DFT results

With DFT-r2SCAN, we obtain for Pt3V2 (Immm, orthorhombic) a mean atomic volume of 14.3 Å³ per atom.
With optB88-vdW, we obtain for γ-iron disilicide a DOS within ~0.2 eV of EF of 0.870 states/eV per atom and an average vF of 4.098 10⁵ m/s.
With DFT-PBEsol, we obtain for Cr2O8Sr3 (R-3m, rhombohedral) a spin polarisation of the electronic states near the Fermi level of 97.85 % and a maximum site-projected spin moment of 0.882 μ_B.
With DFT-HSE06, we obtain for BIr6Y2 (Fm-3m, cubic) (under biaxial strain of -1% in the (001) plane) a DOS within ~0.2 eV of EF of 0.333 states/eV per atom, an E_strain of 4.286 meV atom⁻¹ and an average in-plane stress (σxx + σyy)/2 (tensile > 0) of -4.620 GPa.
Calculations on Ta2In2C (R-3m) with r2SCAN+SOC yield a mean atomic volume of 17.4 Å³ per atom.
Calculations on MgPb4SSe4 (I4/m, tetragonal) (under biaxial strain of +1% in the (001) plane) with DFT-HSE06 yield a calculated bandgap energy of 1.37 eV.
With mBJ, we obtain for AgNCO (R3m) a calculated bandgap energy of 3.88 eV.
Calculations on MoIrCo6 (P4/mmm) with DFT (LDA) yield a net magnetic moment μ of 0.30 μ_B/atom.
With r2SCAN+rVV10, we obtain for C3H3BrN2O3 (P21/m, monoclinic) (under biaxial strain of +0.5% in the (001) plane) a calculated bandgap energy of 3.28 eV.
In experiments on unstrained Ga2Gd (P6/mmm), the volume is 21.30 Å³/atom (diffraction). With DFT-r2SCAN, we obtain for Ga2Gd (P6/mmm, hexagonal) (+3% uniaxial strain parallel to [1-100]) a mean atomic volume of 21.6 Å³ per atom.
With DFT-HSE06, we obtain for Co2Ge3V3W (Amm2, orthorhombic) a calculated bandgap energy of 0.00 eV.
Calculations on CaTiH4 (R-3m) with HISS (remark: without LO-TO splitting) yield a top zone-centre optical mode of 1525 cm^-1.